Simulation summary

wurtzite ZnSe in P63mc, -4.5% biaxial strain in the (10-10) plane by PBEsol+D3(BJ) -> mean atomic volume 21 A^3/atom [experiment: unstrained ZnSe (P63mc): volume = 22.39 Å³/atom (diffraction)]
rhombohedral barium titanium oxide, +1.6% (11-20) biaxial strain, out-of-plane dimension fixed by GGA-PBEsol -> static εr 39 [experiment: unstrained BaTiO3 (trigonal, R3m): static permittivity = 500 (173 to 203 K, approximate, below 1e8 Hz)]
kesterite ZnCu2GeTe4, -1% axial strain in the [100] direction by GGA-PBEsol -> energy difference ΔE with respect to the unstrained lattice 0.330 meV per atom, σ_uniaxial (tensile > 0) -0.405 GPa
BaPb2SnTe4 in P4/mmm by GW (G0W0 from r2SCAN) -> calculated Eg^dir 0.896 eV
tetragonal Al5ScY4 in P4/mmm, No. 123 by GGA-PBEsol -> mean atomic volume 22 A^3/atom
tetragonal Cd2Rh3Nb in P4/mmm, No. 123 by GGA-PBEsol (remark: without LO-TO splitting) -> highest-frequency Γ mode without LO–TO splitting 215 cm-1
tetragonal MgBaAsCl in P4/nmm, No. 129 by r2SCAN meta-GGA -> theoretical density 4.078 g cm⁻³, average nearest-neighbour interatomic distance 2.888 Å, cell length a 4.636 Å, cell length c 10.31 Å, ⟨d⟩ from the Cl site to its 4 NNs 3.053 Å
Cd3IrAu2 in P4/mmm by HSE06 hybrid DFT (remark: without LO-TO splitting) -> highest-frequency Γ mode without LO–TO splitting 170 cm-1
hexagonal Re2N in P63/mmc, No. 194 by HSE06 hybrid DFT -> mean atomic volume 11 A^3/atom
rhombohedral InAuS2 in R-3m, No. 166 by DFT-LDA -> ΔEf -0.4 eV atom⁻¹
orthorhombic HgZr2N in Cmcm, No. 63, in the Zr2ZnN lattice by r2SCAN meta-GGA -> calculated Eg 0.0 eV
tetragonal PbRaLi2Se4 in I-42m, No. 121, in the Li2RaGeSe4 lattice by HISS -> calculated Eg^dir 2.055 eV
orthorhombic GaFe5 in Cmmm, No. 65 by GGA-PBEsol -> mean atomic volume 11 A^3/atom
cubic PdPt3 in Pm-3m, No. 221 by PET-OMat-S (machine-learned potential) -> bulk elastic modulus 225 GPa
orthorhombic dimagnesium tricarbide in Pnnm, No. 58, under +6.75% shear between [001] and [010] by r2SCAN meta-GGA -> static εr 10
tetragonal In2CuPSe2 in I-4m2, No. 119, at 4 GPa by WC (remark: without LO-TO splitting) -> highest-frequency Γ mode without LO–TO splitting 334 cm-1
La2Ru3Fe in R-3m by GGA-PBEsol -> S-wave velocity of the polycrystalline material 1.225 km s⁻¹, Debye temperature from elastic constants 159.1 K
monoclinic Cd2SO in Cm, No. 8 by GGA-PBEsol -> Hill-averaged shear modulus GH 12.44 GPa, VRH-averaged elastic modulus E 34.40 GPa, largest normal-mode wavenumber at the simulation cell's Brillouin-zone center 406.6 cm-1, excess enthalpy over a mechanical mixture of P63mc CdS and P63mc CdO 56.10 meV per atom, Poisson's ratio from the Hill-averaged bulk and shear moduli 0.383, longitudinal wave speed cL in a polycrystal 3.386 km s⁻¹
hexagonal calcia in P63/mmc, No. 194 by rigid-ion Morse (force field) -> mean atomic volume 17 A^3/atom [experiment: CaO (Fm-3m): volume = 13.92 Å³/atom (300 K, diffraction)]
hexagonal GaZn2Zr2Ge in P-6m2, No. 187 by GGA-PBEsol (remark: without LO-TO splitting) -> highest-frequency Γ mode without LO–TO splitting 261 cm-1
cubic SnAlPd in F-43m, No. 216 by PET-OMAD-S (machine-learned potential) -> mean atomic volume 19 A^3/atom
BeZn2CdTe4 in Pm by PET-MAD-S 1.6 (machine-learned potential) -> ΔEf -0.5 eV atom⁻¹
A15 V3Ir in Pm-3n, +3% uniaxial strain along [001] by r2SCAN meta-GGA -> theoretical density 10.47 g cm⁻³, average nearest-neighbour interatomic distance 2.448 Å, shortest Ir–neighbor distance in the first coordination shell 2.645 Å, longest Ir–neighbour distance in the first coordination sphere 2.716 Å, mean transverse strain ε_trans -0.630 %
rhombohedral PbGa2Br6 in R3, No. 146, under biaxial strain of -3% in the (0001) plane by rVV10 -> energy difference ΔE with respect to the unstrained lattice 6.304 meV per atom, ⟨σ∥⟩ (tension positive) -1.104 GPa
rhombohedral Ga4BAs5 in R3m, No. 160, -1% axial strain in the [11-20] direction by HSE06 hybrid DFT -> calculated Eg 0.6 eV
monoclinic Cd3LiTlO4 in Cm, No. 8 by DD-r2SCANH+SOC -> calculated Eg^dir 2.618 eV
cubic AuNaSe in F-43m, No. 216 by r2SCAN meta-GGA -> ΔEf -0.5 eV atom⁻¹
tetragonal Sn3Si5 in I-42m, No. 121 by SevenNet-0 (machine-learned potential) -> elastic constant C44 26.05 GPa, Poisson's ratio from the Hill-averaged bulk and shear moduli 0.338, empirical Vickers hardness estimate 3.310 GPa, longitudinal wave speed cL in a polycrystal 4.689 km s⁻¹, S-wave velocity of the polycrystalline material 2.322 km s⁻¹, Debye temperature from elastic constants 264.1 K
cubic InCa3N in Pm-3m, No. 221 by DFT-LDA -> mean atomic volume 22 A^3/atom
rhombohedral AlCuCaBa in R3m, No. 160, in the BaCaCuGa lattice by GGA-PBEsol -> basal-plane resistivity due to electron-phonon scattering at 300 K 64.01 μΩ-cm, phonon contribution to the c-axis resistivity at 300 K 89.85 μΩ-cm, electron-phonon coupling parameter 0.551, electronic MFP λe (T = 300 K) 3.877 nm
cubic MnVK2F6 in Fm-3m, No. 225 by HLE16 (remark: doubtful) -> conduction-band effective mass 2.61 m_e
orthorhombic RuTi5 in Cmmm, No. 65, +1% axial strain in the [100] direction by optB86b-vdW -> calculated Eg 0.0 eV